Computed values

In experiments on unstrained LaH2 (Fm-3m), the band gap is 0 eV (metallic, no gap). With DFT-r2SCAN, we obtain for fluorite-type LaH2 (Fm-3m) (+2% biaxial strain in the (001) plane) a calculated bandgap of 0.00 eV.